With SevenNet-l3i5+D3(BJ) (machine-learned potential), we obtain for K2Na2OI2 (I4/mmm) (at a pressure of 1 GPa) a mean atomic volume of 28.8 Å^3/atom.

Calculations on ScNbO4 (Cmmm) (uniaxial strain ε = -0.75% along [100]) with MACE-MPA-0 (machine-learned potential) yield a mean atomic volume of 12.2 Å^3/atom.

With DFT (LDA), we obtain for MnIn2TiO6 (P-6m2) (uniaxial strain ε = -1% along [11-20]) a mean atomic volume of 11.3 Å^3/atom.

Calculations on Hf4WC5 (R-3m) (-0.5% biaxial strain parallel to (0001)) with MACE-MPA-0 (machine-learned potential) yield a mean atomic volume of 12.0 Å^3/atom.

With PBEsol+D3(BJ), we obtain for MgGeN2 (R3m) a mean atomic volume of 12.0 Å^3/atom.

With DFT-PBEsol, we obtain for Hg2SeTe (P2) a mean atomic volume of 27.7 Å^3/atom.

With DFT-PBEsol, we obtain for Cs2HgGeBr6 (P4/mmm) (-3% biaxial strain parallel to (001)) a mean atomic volume of 32.2 Å^3/atom.

Calculations on CoPtNi2 (R-3m) with DFT-PBEsol yield a mean atomic volume of 11.9 Å^3/atom.

With vdW-DF-C09, we obtain for FeCoPtNi (Pmm2) (uniaxial strain ε = +1.6% along [010]) a mean atomic volume of 12.0 Å^3/atom.

With SevenNet-0 (machine-learned potential), we obtain for Te2MoO9 (Cmmm) a mean atomic volume of 15.1 Å^3/atom.

With PET-MAD-S 1.6 (machine-learned potential), we obtain for W2Mo (P-3m1) (-1.5% biaxial strain in the (0001) plane) a mean atomic volume of 15.6 Å^3/atom.

Experimentally, unstrained RbAuSe (Cmcm) has a volume of 31.76 Å³/atom (diffraction). Calculations on RbAuSe (Cmcm) (+1.5% biaxial strain parallel to (001)) with DFT-PBEsol yield a mean atomic volume of 32.5 Å^3/atom.

Calculations on Sn7Si (P3m1) with DFT (r2SCAN) yield a mean atomic volume of 33.2 Å^3/atom.

Calculations on B20 CoSi (at a pressure of 4 GPa) with GFN1-xTB (tight binding) yield a mean atomic volume of 11.3 Å^3/atom.

Calculations on AgCuO4 (Imma) (-2% uniaxial strain along [010]) with DFT-PBE yield a mean atomic volume of 13.3 Å^3/atom.

With SevenNet-l3i5 (machine-learned potential), we obtain for HfTi2NbSi8 (Amm2) (+1.5% biaxial strain parallel to (001)) a mean atomic volume of 15.3 Å^3/atom.